Computed values

[PBEsol] KBiZr2O6 (P4/mmm): electron band mass = 0.43 m_e
[TPSS] Ga3Al2PAs4 (R3m): electron band mass = 0.08 m_e
[r2SCAN] YGaO3 (C2/m): electron band mass = 0.41 m_e
[PBE] SiO2 (Ima2), -1.6% biaxial strain in the (001) plane: electron band mass = 1.31 m_e; vs observed: SiO2 (amorphous): electron mass = 0.5 m_e (film, tunnelling effective mass, thermally grown thin oxide, Fowler-Nordheim tunnelling)
[PBE] ordered Ge0.75Si0.25O2 (Cmmm), +1.5% biaxial strain in the (001) plane, other dimensions held: electron band mass = 0.24 m_e
[r2SCAN] W2MoO9 (Cmmm), -1.5% biaxial strain in the (001) plane (remark: doubtful): electron band mass = 0.26 m_e
[PBEsol] GaAl3As3Sb (Ima2): electron band mass = 0.14 m_e
[PBE] ferroelectric LiTaO3 (R3c), -1.2% biaxial strain in the (0001) plane: electron band mass = 1.02 m_e
[LDA] ordered Ti0.5Zr0.5O2 (Pmmn), on the lattice of HfZrO4 (remark: doubtful): electron band mass = 0.87 m_e
[PBE] InAlO3 (I4/mcm): electron band mass = 0.21 m_e
[PBEsol] ordered Mg0.25Zn0.75O (P3m1), +2.4% biaxial strain in the (0001) plane, other dimensions held: electron band mass = 0.18 m_e
[GFN1-xTB (tight binding)] W4SSe7 (Pm), +2.4% shear strain between [010] and [001] (remark: doubtful): electron band mass = 0.58 m_e
[LDA] ScInAl2O6 (P-3m1): electron band mass = 0.44 m_e
[AM05] MgNiO2 (P3m1) (remark: doubtful): electron band mass = 2.71 m_e
[PBEsol] SrBi2TiO6 (R32): electron band mass = 0.84 m_e
[r2SCAN+D3(BJ)] zinc-blende CuCl (F-43m): electron band mass = 0.27 m_e; vs observed: electron mass = 0.43 m_e (experimental value from a literature table)
[PBEsol] ordered Hf0.25Zr0.25Ti0.5O2 (Cmm2), -1% uniaxial strain along [100] (remark: doubtful: the result may have an error that comes from the set-up or the analysis): electron band mass = 1.25 m_e
[PBE] TiCl4 (P2/c) (remark: doubtful): electron band mass = 4.01 m_e
[BLYP] BaAl2ZrO6 (P4/mmm): electron band mass = 0.63 m_e
[GFN1-xTB (tight binding)] W2MoS6, two-dimensional crystal, +1% biaxial strain in its plane: electron band mass = 0.45 m_e
[LDA] Al2GaBAs4 (P-42m), -1.2% biaxial strain in the (001) plane: electron band mass = 0.24 m_e
[PBEsol] ordered Hf0.4Zr0.6O2 (I4/mmm): electron band mass = 0.83 m_e
[PBE] Al5NP4 (Imm2), -0.8% uniaxial strain along [010]: electron band mass = 0.45 m_e
[LDA] Zr3SiO8 (P4/mmm), at 4.5 GPa: electron band mass = 0.33 m_e
[r2SCAN] Mo4SeTe7 (P3m1), +0.5% biaxial strain in the (0001) plane (remark: doubtful): electron band mass = 0.79 m_e
[PBEsol] high-temperature tetragonal NbPO5: electron band mass = 1.51 m_e
[AM05] tetrarooseveltite (BiAsO4): electron band mass = 0.55 m_e
[PBEsol] Sc3GaAl4O12 (R3): electron band mass = 0.62 m_e
[PBE+D3(BJ)] hexagonal CdS, +6.75% shear strain between [11-20] and [0001]: electron band mass = 0.12 m_e; vs observed: unstrained CdS (wurtzite, P63mc): electron mass = 0.21 m_e (300 K)
[LDA] ordered Cd0.25Zn0.75S0.25Se0.75 (R3m): electron band mass = 0.10 m_e
[WC] calcite-type ZnCO3: electron band mass = 0.70 m_e
[LDA] Pb2CdS3 (P-3m1): electron band mass = 0.23 m_e